Calculated properties

| Formula | Space group | Case | Theory | Remark | Result | lab value |
|---|---|---|---|---|---|---|
| CrMnTe2 | Pmma | started as Pmma | MACE-MPA-0 (machine-learned potential) | doubtful: it relaxed to a cell whose proportions differ from the given one's by over 8% | mean atomic volume 23.6 Å³/atom | - |
| Li2CoMn3O8 | R3m | -0.5% biaxial strain in the (0001) plane | DFT (PBEsol) | - | maximum local spin moment 2.362 μB; E_strained − E_unstrained 0.528 meV/atom; average of the two in-plane principal stresses (tension taken as positive) -1.654 GPa | - |
| MgO8Ta2Zr | Cm | - | SevenNet-0+D3(BJ) (machine-learned potential) | without LO-TO splitting | highest phonon wavenumber at q = 0 (without LO–TO splitting) 941 1/cm | - |
| HfO8Zr3 | Amm2 | - | DFT (PBE) | - | calculated E_gap 4.12 eV | - |
| AlIn3P4 | P-43m | on the lattice of AlIn3As4 | HSEsol | - | calculated minimum direct band gap 1.022 eV | AlIn3P4 (alloy, P63mc): band gap 2.05 eV (nanostructure, 300 K, cathodoluminescence) |
| rutile GeO2 | P42/mnm | at 3 GPa | DFT (PBEsol) | - | ΔV/V0 -1.279 % | - |
| vanadium(IV) oxide | Pmc21 | - | DFT (LDA) | not the ground state | magnetic moment 0.00 μB per atom | - |
| CuPt-ordered GaInSb2 | R3m | +0.75% biaxial strain in the (0001) plane | DFT (r2SCAN) | - | E_strained − E_unstrained 1.078 meV/atom; average of the two in-plane principal stresses (tension taken as positive) 0.718 GPa | - |
| B4P3Sb | P-43m | - | HSE06@PBE | - | calculated minimum direct band gap 1.593 eV | - |
| L12 GeNi3 | - | - | MS2 | doubtful | D(E) averaged from about 0.2 eV below to about 0.2 eV above EF 0.542 states/eV per atom | - |
| Be2PtRu | P4/mmm | - | PET-OMAD-S (machine-learned potential) | - | bulk modulus K 216 GPa | - |
| Pb2Zn2TeSe3 | Fmm2 | - | mBJ | - | calculated E_gap 1.32 eV | - |
| O6PbSr2Zr | P4mm | - | DFT (PBE) | doubtful: it includes the strain energy of another functional's geometry | enthalpy of formation -2.43 eV atom⁻¹ | - |
| Pb2S2SnTe | Immm | -3% biaxial strain in the (001) plane | DFT (PBE) | - | mean atomic volume 27.8 Å³/atom | - |
| AgMo | Cmmm | +1.6% biaxial strain in the (001) plane | DFT (PBEsol) | - | mean atomic volume 15.9 Å³/atom | - |
| thorium brannerite (ThTi2O6) | - | +1% uniaxial strain along [001] | LAK | doubtful | average electron effective mass 2.03 m_e | - |